Simulation summary

PBE run on Co3PdGeSi3 [Pm], lattice parameters set to Pt3PdGeSi3 values finished: density of states within about 0.2 eV of the Fermi level = 0.499 states/eV per atom
PBEsol run on CoNiSi4 [P4/mmm] finished: density of states within about 0.2 eV of the Fermi level = 0.189 states/eV per atom
LDA run on Au [Fm-3m] finished: density of states within about 0.2 eV of the Fermi level = 0.281 states/eV per atom, mean Fermi velocity = 13.46 10⁵ m/s, shear modulus (Hill average) = 24.78 GPa, Young's modulus (Hill average) = 71.30 GPa, elastic constant C11 = 211.3 GPa, elastic constant C12 = 184.0 GPa [measured: shear modulus 29 GPa, Young's modulus 79 GPa, C11 186 GPa (fcc, single crystal, 298 K), C12 157 GPa (fcc)]
r2SCAN run on fcc Ir [Fm-3m] finished: density of states within about 0.2 eV of the Fermi level = 0.904 states/eV per atom, mean Fermi velocity = 7.981 10⁵ m/s, melting point = 2362 K [measured: melting point 2454 °C (fcc)]
PBEsol run on FeCoPtNi [Pmmm] finished: density of states within about 0.2 eV of the Fermi level = 0.715 states/eV per atom, mean Fermi velocity = 3.586 10⁵ m/s, spin polarisation near the Fermi level = -44.08 %, largest spin moment on one atom = 2.836 μB
PBEsol run on NiAgIn [P3m1], -1% uniaxial strain along [1-100] finished: density of states within about 0.2 eV of the Fermi level = 0.495 states/eV per atom, energy relative to the unstrained cell = 0.372 meV/atom, uniaxial stress, positive in tension = -0.607 GPa
LDA run on CuCo2AlO4 [C2/m], pressurized to 12 GPa finished: density of states within about 0.2 eV of the Fermi level = 0.344 states/eV per atom
LAK run on ordered Ta2.5Nb0.5Sb [P-4m2] finished: density of states within about 0.2 eV of the Fermi level = 0.334 states/eV per atom
PBEsol run on LuYNi4Si4 [C2/m], -1.5% (001) biaxial strain finished: density of states within about 0.2 eV of the Fermi level = 0.581 states/eV per atom, energy relative to the unstrained cell = 6.136 meV/atom, mean in-plane stress, positive in tension = -4.659 GPa
PBEsol run on ordered Ta0.875Nb0.125 [Im-3m] finished: density of states within about 0.2 eV of the Fermi level = 1.409 states/eV per atom
PW91 run on AlB2-type HfB2 [P6/mmm] finished: density of states within about 0.2 eV of the Fermi level = 0.101 states/eV per atom
PBE run on LiWO3 [Pm-3m] (remark: doubtful) finished: density of states within about 0.2 eV of the Fermi level = 0.196 states/eV per atom
GFN1-xTB (tight binding) run on ordered Si0.5Ge0.5 [P63/mmc] finished: density of states within about 0.2 eV of the Fermi level = 0.460 states/eV per atom, mean Fermi velocity = 6.459 10⁵ m/s, energy relative to the Pm structure = 381.7 meV/atom
LDA run on Ni6Ge2P [P-62m] finished: density of states within about 0.2 eV of the Fermi level = 0.219 states/eV per atom
PBE run on PtPdSi [F-43m], +3% (001) biaxial strain, out-of-plane dimension fixed finished: density of states within about 0.2 eV of the Fermi level = 0.457 states/eV per atom, mean Fermi velocity = 6.746 10⁵ m/s, mean in-plane stress, positive in tension = 9.616 GPa
PBEsol run on ordered Si1.5Ge0.5C [Imm2] finished: density of states within about 0.2 eV of the Fermi level = 0.130 states/eV per atom